DFT results

| Formula | Space group | Case | measured | Theory | Result |
|---|---|---|---|---|---|
| TiGe | P213 | - | TiGe (orthorhombic, Pmm2): density 5.86 g/cm³ | r2SCAN+rVV10 | ρ_calc 6.20 g/cm^3; E_compound − E_competing phases 194 meV atom⁻¹; cohesive energy Ec 4.98 eV atom⁻¹; DOS at EF 0.91 per eV per atom |
| BaTm2Se4 | Pnma | - | - | r2SCAN+rVV10 | ρ_calc 6.77 g/cm^3; E_compound − E_competing phases -70 meV atom⁻¹ |
| Zn3Ni4Mn | I4/mmm | - | - | DFT (r2SCAN) | max. atomic moment 3.70 μB; magnetic polarization J 0.60 T; unsigned degree of spin polarisation at EF 0.00 %; energy by which FM order is favored over the best competing order 57 meV per magnetic atom |
| Bi2O5Te | Aem2 | orbitals: Bi O Te | - | r2SCAN+rVV10 | calculated offset of the lowest direct gap above the band gap Eg in a free-standing single layer 0.00 eV; IP of the freestanding monolayer 5.70 eV; ΔE_vac across an isolated layer 0.00 eV; calculated band gap shift of the free-standing single layer relative to the bulk 0.81 eV; 2D magnetization M2D of a freestanding layer 0 μB per nm² |
| ordered CdTe0.2S0.8 | I-4m2 | - | - | the study of doping limits (r2SCAN+rVV10, against HSE06's band edges) | upper limit of the Fermi level under n-type doping, measured down from the CBM -0.50 eV; EF − EV at the p-type doping limit -0.23 eV |
| melilite-type Ga2Sr2GeO7 | - | - | - | hybrid DFT (HSE06) | calculated min. direct gap 4.83 eV |
| Zn3Mg2SeS4 | I-4m2 | - | - | DD-r2SCANH with spin-orbit coupling | calculated bandgap 4.22 eV |
| CuCdGaS3 | C2221 | (130) surface | - | HSE06, as a correction to r2SCAN+rVV10 | HSE06 ionisation potential (IP) for the lowest-energy facet 5.97 eV; electron affinity χ calculated with HSE06 3.93 eV |
| tin ditelluride(112) slab | I4/mcm | - | - | r2SCAN+rVV10 | electron work function 4.37 eV |
| PbOsSc2(001) slab | P4/mmm | - | - | the study of adsorption in HSE06 (starting from r2SCAN's structures) | ΔE_O* (HSE06) -2.245 eV |
| B2 PtSc | - | - | formation enthalpy -1.086 eV/atom | r2SCAN+rVV10 | formation energy per atom -1.29 eV atom⁻¹ |
| PbCd6O8 | Fm-3m | - | - | DFT (r2SCAN) | electronic contribution to the dielectric constant from r2SCAN 5.19 |
| B3 magnesium telluride(110) slab | - | - | - | HSE06, as a correction to r2SCAN+rVV10 | ionization potential from the HSE06 hybrid functional 6.37 eV; electron affinity χ calculated with HSE06 3.03 eV |
| Pt2Te3(0001) slab | R-3m | - | - | RPBE | RPBE-calculated hydrogen adsorption energy ΔE_H* 0.92 eV; RPBE-calculated sulfur adsorption energy ΔE_S* 1.09 eV; hydrogen adsorption energy minus sulfur adsorption energy calculated with the RPBE functional -0.17 eV |
| Pb8Zr7WO24 | Pm-3m | - | - | r2SCANh | net magnetization 0.05 Bohr magnetons per atom |
| Pt5Mn(131) slab | Cmmm | - | - | DFT (r2SCAN) | r²SCAN ΔE_ads(H) -0.58 eV; OOH adsorption energy using the regularized-restored SCAN (r²SCAN) functional 3.718 eV; r²SCAN adsorption energy difference ΔE_H − ΔE_OOH -4.30 eV |